CS2 (space group P42/mnm, No. 136) | optB88-vdW | elastic constant C33 10.57 GPa | elastic constant C44 3.30 GPa | Poisson's ratio (Hill average) 0.378
W5Ti4 (space group I4/mmm, No. 139) | DFT-r2SCAN | elastic constant C33 327.2 GPa | elastic constant C44 48.87 GPa | Poisson's ratio (Hill average) 0.363 | longitudinal speed of sound in a polycrystal 4.719 km/s | transverse speed of sound in a polycrystal 2.190 km/s | elastic Debye temperature 290.6 K
In3CoSc3Ge2 (space group P-62m, No. 189) | DFT-r2SCAN | elastic constant C33 154.1 GPa | elastic constant C44 71.66 GPa | Poisson's ratio (Hill average) 0.242 | longitudinal speed of sound in a polycrystal 5.124 km/s | transverse speed of sound in a polycrystal 2.990 km/s | elastic Debye temperature 368.7 K
AlB2-type TiB2 | DFT-HSE06 | elastic constant C33 505.6 GPa | elastic constant C44 279.3 GPa | Poisson's ratio (Hill average) 0.114 | longitudinal speed of sound in a polycrystal 11.94 km/s | transverse speed of sound in a polycrystal 7.882 km/s | elastic Debye temperature 1264 K; vs measured: C33 440 GPa (single crystal), C44 260 GPa (single crystal, dynamic resonance), Poisson's ratio 0.11 (polycrystal), longitudinal speed of sound 11.3 km/s (ceramic, ultrasonic velocity), transverse speed of sound 7450 m/s (ceramic, ultrasonic), Debye temperature 842 K
LaBaNaBr6 (space group P3, No. 143) | DFT-r2SCAN | elastic constant C33 43.11 GPa | elastic constant C44 19.29 GPa | Poisson's ratio (Hill average) 0.303 | longitudinal speed of sound in a polycrystal 3.242 km/s | transverse speed of sound in a polycrystal 1.724 km/s | elastic Debye temperature 182.7 K
Bi2SrS4 (space group R-3m, No. 166), in the unit cell of CaBi2S4 | DFT (LDA) | elastic constant C33 97.47 GPa | elastic constant C44 57.65 GPa | Poisson's ratio (Hill average) 0.291
AlPb4Ca5 (space group P4/mmm, No. 123) | DFT-PBEsol | elastic constant C33 50.58 GPa | elastic constant C44 22.95 GPa | Poisson's ratio (Hill average) 0.310 | longitudinal speed of sound in a polycrystal 3.127 km/s | transverse speed of sound in a polycrystal 1.641 km/s | elastic Debye temperature 179.9 K
BaPdCuGa (space group R3m) | DFT-r2SCAN | elastic constant C33 86.42 GPa | elastic constant C44 10.04 GPa | Poisson's ratio (Hill average) 0.340 | longitudinal speed of sound in a polycrystal 3.547 km/s | transverse speed of sound in a polycrystal 1.746 km/s | elastic Debye temperature 204.2 K
MgCdS2 (space group P-3m1) | DFT-PBEsol | elastic constant C33 164.2 GPa | elastic constant C44 17.87 GPa | Poisson's ratio (Hill average) 0.341 | longitudinal speed of sound in a polycrystal 5.133 km/s | transverse speed of sound in a polycrystal 2.519 km/s | elastic Debye temperature 316.9 K
SnMgH6 (space group P312, No. 149) | DFT-HSE06 | elastic constant C33 81.22 GPa | elastic constant C44 31.08 GPa | Poisson's ratio (Hill average) 0.191 | longitudinal speed of sound in a polycrystal 4.743 km/s | transverse speed of sound in a polycrystal 2.932 km/s | elastic Debye temperature 441.0 K
NiLuC2 (space group P4/nmm, No. 129) | DFT-r2SCAN | elastic constant C33 401.4 GPa | elastic constant C44 79.26 GPa | Poisson's ratio (Hill average) 0.273 | longitudinal speed of sound in a polycrystal 5.777 km/s | transverse speed of sound in a polycrystal 3.230 km/s | elastic Debye temperature 483.4 K; vs measured: NiLuC2 (monoclinic CDW superstructure, Cm): Debye temperature 500 K (single crystal, calorimetric, low temperature specific heat)
Cu8Ni2IrRu (space group I4/mmm, No. 139) | DFT-PBEsol | elastic constant C33 228.2 GPa | elastic constant C44 115.1 GPa | Poisson's ratio (Hill average) 0.347 | longitudinal speed of sound in a polycrystal 5.220 km/s | transverse speed of sound in a polycrystal 2.530 km/s | elastic Debye temperature 373.5 K
ZrGe2 (space group P6222, No. 180) | DFT-r2SCAN | elastic constant C33 320.2 GPa | elastic constant C44 73.88 GPa | Poisson's ratio (Hill average) 0.196 | longitudinal speed of sound in a polycrystal 5.800 km/s | transverse speed of sound in a polycrystal 3.566 km/s | elastic Debye temperature 446.1 K
MnLaSbO6 (space group P312, No. 149) | r²SCAN+rVV10 | elastic constant C33 190.1 GPa | elastic constant C44 62.54 GPa | largest spin moment on one atom 2.640 μB | orbital moment of the most magnetic element -0.018 μB | Poisson's ratio (Hill average) 0.326 | longitudinal speed of sound in a polycrystal 6.386 km/s
Bi3Ca7O2 (space group I4/mmm, No. 139), in the unit cell of Sr7Bi3O2 | DFT-r2SCAN | elastic constant C33 20.17 GPa | elastic constant C44 16.28 GPa | Poisson's ratio (Hill average) 0.184 | longitudinal speed of sound in a polycrystal 2.870 km/s | transverse speed of sound in a polycrystal 1.786 km/s | elastic Debye temperature 187.8 K
Ba4AsTe2Br (space group I4/mmm, No. 139) | DFT-HSE06 | elastic constant C33 49.33 GPa | elastic constant C44 11.69 GPa | Poisson's ratio (Hill average) 0.255 | longitudinal speed of sound in a polycrystal 3.230 km/s | transverse speed of sound in a polycrystal 1.852 km/s | elastic Debye temperature 177.0 K
Ni2Ru4Ti2B (space group I4/mmm, No. 139) | DFT-r2SCAN | elastic constant C33 321.6 GPa | elastic constant C44 134.7 GPa | Poisson's ratio (Hill average) 0.302 | longitudinal speed of sound in a polycrystal 6.612 km/s | transverse speed of sound in a polycrystal 3.519 km/s | elastic Debye temperature 503.7 K
Ni3PdV2 (space group P4/mmm, No. 123) | DFT-HSE06 | elastic constant C33 309.1 GPa | elastic constant C44 98.92 GPa | Poisson's ratio (Hill average) 0.357 | longitudinal speed of sound in a polycrystal 5.839 km/s | transverse speed of sound in a polycrystal 2.753 km/s | elastic Debye temperature 403.6 K
PbHgLa (space group P63mc, No. 186) | DFT-PBEsol | elastic constant C33 68.75 GPa | elastic constant C44 30.98 GPa | Poisson's ratio (Hill average) 0.325 | longitudinal speed of sound in a polycrystal 2.777 km/s | transverse speed of sound in a polycrystal 1.415 km/s | elastic Debye temperature 155.7 K
Sn2InPd3 (space group P6/mmm, No. 191) | DFT-PBEsol | elastic constant C33 215.6 GPa | elastic constant C44 38.49 GPa | Poisson's ratio (Hill average) 0.332 | longitudinal speed of sound in a polycrystal 4.408 km/s | transverse speed of sound in a polycrystal 2.213 km/s | elastic Debye temperature 272.1 K
Lu2ScInN (space group P4/mmm), on the lattice of Y2ScInN | BEEF-vdW | elastic constant C33 160.6 GPa | elastic constant C44 66.63 GPa | Poisson's ratio (Hill average) 0.181 | longitudinal speed of sound in a polycrystal 4.334 km/s | transverse speed of sound in a polycrystal 2.706 km/s | elastic Debye temperature 321.6 K
Pt2TiS3Se3 (space group P3m1, No. 156) | rVV10 | elastic constant C33 35.48 GPa | elastic constant C44 20.06 GPa | Poisson's ratio (Hill average) 0.244
Al2CaS4 (space group I4/m, No. 87) | DFT-PBEsol | elastic constant C33 105.8 GPa | elastic constant C44 10.81 GPa | Poisson's ratio (Hill average) 0.216 | longitudinal speed of sound in a polycrystal 4.471 km/s | transverse speed of sound in a polycrystal 2.689 km/s | elastic Debye temperature 312.4 K
GaZn2Y3 (space group P-3m1, No. 164) | DFT-PBEsol | elastic constant C33 141.1 GPa | elastic constant C44 34.05 GPa | Poisson's ratio (Hill average) 0.263 | longitudinal speed of sound in a polycrystal 4.540 km/s | transverse speed of sound in a polycrystal 2.574 km/s | elastic Debye temperature 304.6 K